Computed values

Formula & Symmetry & Case & Method & Remark & Result & experiment \\
\hline
In2Sb3(10-11) surface & P-3m1, #164 & 10.7 Å slab & DFT-PBE & - & nearest-neighbor distance averaged over all atoms 2.991 Å; separation of the film's two opposite outermost atomic planes 9.414 Å; minimum distance between any two atoms 2.880 Å & - \\
AgF5Li4 & C2/m, #12 & neutral V_Li center (6-fold site), 30-atom host supercell & DFT-PBE & - & net spin magnetization integrated over the cell 1 μB; largest single-site spin moment (m_max) 0.200 μB & - \\
CoNbSn & I-4m2, #119 & (001) biaxial strain, ε∥ = -1.5% & DFT-PBEsol & - & a-axis length 4.103 Å; c-axis lattice parameter 5.950 Å & - \\
graphite (C) & P63/mmc, #194 & - & rev-vdW-DF2 & without LO-TO splitting & maximum zone-center phonon frequency (no LO-TO splitting) 1572 cm^-1 & highest zone-centre phonon 1588 cm⁻¹ (hexagonal graphite, infrared spectroscopy) \\
orthorhombic CrO4V & - & - & WC & - & largest single-site spin moment (m_max) 2.595 μB & ordered moment 2.1 μB (powder, for Cr, 4.2 K, low-resolution neutron diffraction) \\
BiSeTeTl & R3m, #160 & - & DFT-PBEsol & - & ΔHf -0.34 eV per atom & - \\
vacancy-ordered double perovskite Rb2PdCl6 & Fm-3m & (111) surface, 5.7 Å film & PET-OMAD-S (machine-learned potential) & - & surface energy σ 0.07 J m⁻² & - \\
B4CoFe3 & Imm2, #44 & - & DFT-PBEsol & - & calculated energy band gap 0.00 eV & - \\